crystal	symmetry	system	method	remark	result	expt.
orthorhombic tridymite (silica)	C2221, #20	uniaxial [010] strain of -3%	rigid-ion Morse (force field)	doubtful: it relaxed to a cell whose proportions differ from the given one's by over 8%	mean atomic volume 14.7 A^3/atom	unstrained SiO2 (C2221): volume = 15.08 Å³/atom (diffraction)
tetragonal titanium dioxide	P42/mnm, #136	same cell size and shape as HfO2	hybrid DFT (HSE06)	-	theoretical lowest direct bandgap 2.944 eV	unstrained TiO2 (anatase, I41/amd): smallest direct gap = 3.5 eV
orthorhombic NiVZn	Imm2, #44	-	DFT (PBEsol)	-	N(E_F) 0.841 states/eV per atom; average Fermi velocity 2.275 10⁵ m/s	-
tetragonal Hf2KLaO6	P4/mmm, #123	pressure: 6 GPa	HSE06@PBE	-	theoretical lowest direct bandgap 5.484 eV	-
rhombohedral CCrN4Nb4	R3m, #160	-	PET-OMat-S (machine-learned potential)	-	mean atomic volume 10.7 A^3/atom	-
cubic BeFe5O8	F-43m, #216	-	DFT (r2SCAN)	-	total magnetic moment per atom 1.00 μB/atom	-
tetragonal MgO4V2	I41/amd, #141	biaxial ε_∥ = +1%, (001) plane	DFT (PBEsol)	-	mean atomic volume 10.4 A^3/atom	unstrained MgO4V2 (Fd-3m): volume = 10.66 Å³/atom (diffraction)
La2LuScO6	Pm	-	PET-OMat-S (machine-learned potential)	-	mean atomic volume 16.7 A^3/atom	-
zinc-blende ZnS	F-43m	-	GW (G₀W₀@PBE)	-	theoretical electronic band gap 3.16 eV	band gap = 3.67 eV (cubic, 298 K)
tetragonal InSSeTl	P4/mmm, #123	-	revTPSS	-	theoretical electronic band gap 0.00 eV	-
willemite-II silicon nitride	-	-	HSE06@PBE	-	theoretical electronic band gap 5.56 eV	Si3N4 (amorphous): band gap = 5.0 eV (approximate value)
orthorhombic Ba2CaO9Ti3	Amm2, #38	-	DFT (PBEsol)	-	hole conductivity effective mass (directional harmonic mean) 1.272 m_0	-
monoclinic AlGa3InN8Y3	Pm, #6	uniaxial strain ∥ [001]: +3%, transverse dimensions constant	HSE06@PBE	-	theoretical lowest direct bandgap 2.492 eV	-
Li2TaSbO6	P4/m	-	BLYP+U	-	theoretical electronic band gap 1.42 eV	-
trigonal As5In6Sb	P3m1, #156	biaxial ε_∥ = -4.5%, (11-20) plane	DFT (PBEsol)	-	ε_⊥ (normal to the (11-20) plane) 3.862 %	-
EuAuIn4	Cmcm	-	PBE+U	-	largest single-site spin moment (m_max) 6.740 μB	-
trigonal silicon dicarbide	P-3m1, #164	biaxial ε_∥ = -1%, (0001) plane	DFT (PBEsol)	-	min. optical phonon freq. at Γ (imag. as negative) 198.3 cm-1	-
YCo6Ge6	P6/mmm	-	DFT (PBE)	-	mass per unit volume 8.249 g cm⁻³; ⟨d_NN⟩ 2.466 Å; cell length a 5.100 Å; c-axis length 7.849 Å; avg. NN distance at the Y site (20 neighbors) 3.088 Å	-
Mo2SeS3	-	sheet	HSE03	-	theoretical electronic band gap 2.17 eV	-
monoclinic LuO8Ta2Y	C2, #5	biaxial ε_∥ = +1.2%, (001) plane	DFT (r2SCAN)	doubtful	electron effective mass 1.55 m_0	-
MgZnSSe	P3m1	-	DFT (PBE)	-	mean atomic volume 23.4 A^3/atom	-
In2SeS	P3m1	P3m1 order with 17% unlike pairs	PBE+D3(BJ)	-	formation energy per atom -0.53 eV/atom	-
monoclinic PdSi2Ti	P21/m, #11	biaxial ε_∥ = +0.8%, (100) plane	DFT (PBE)	-	cell length a 4.871 Å; b lattice parameter 3.573 Å; c-axis length 7.037 Å; mass per unit volume 5.718 g cm⁻³; ⟨d_NN⟩ 2.440 Å; min. Ti–1NN distance 2.573 Å	-
beta-gallium selenide	P63/mmc, #194	biaxial ε_∥ = +2%, (0001) plane	GW (G₀W₀@PBE)	-	theoretical lowest direct bandgap 1.218 eV	unstrained GaSe (P63/mmc): smallest direct gap = 1.97 eV (powder, diffuse reflectance)
MgCd2ZnSe4	I-4	-	HSE06@PBE	-	theoretical lowest direct bandgap 1.944 eV	-
anti-Ruddlesden-Popper Ca4OSb2	I4/mmm, #139	biaxial ε_∥ = -3%, (001) plane	PBE0@PBE	-	theoretical electronic band gap 2.28 eV	-
AlBNP	P3m1	at 5 GPa	DFT (PBE)	-	theoretical lowest direct bandgap 1.409 eV	-
trigonal Al3Ga3N5P	P3m1, #156	-	PET-MAD-S 1.6 (machine-learned potential)	-	modulus of rigidity (Hill average) 84.80 GPa; VRH-averaged elastic modulus E 217.1 GPa; single-crystal elastic constant C11 273.7 GPa; single-crystal elastic constant C12 112.3 GPa; single-crystal elastic constant C13 92.31 GPa; single-crystal elastic constant C33 344.3 GPa	-
Pd2GeSi	Pmc21	-	DFT (PBEsol)	-	average DOS within approximately ±0.2 eV of the Fermi level 0.276 states/eV per atom	-
tetragonal As4Mg2SiSn	I-4, #82	biaxial ε_∥ = -2%, (110) plane	DFT (PBEsol)	-	mean atomic volume 24.9 A^3/atom	-
cubic titanium nitride	Fm-3m, #225	same cell size and shape as ZrN	DFT (PBEsol)	-	average DOS within approximately ±0.2 eV of the Fermi level 0.567 states/eV per atom; average Fermi velocity 5.634 10⁵ m/s	-
BaCaTi2O6	P4/mmm	+1.6% uniaxial strain along [110], other dimensions held	CHGNet 0.3.0 (machine-learned potential)	-	energy difference ΔE with respect to the unstrained lattice 2.750 meV per atom; tension-positive uniaxial stress 4.293 GPa	-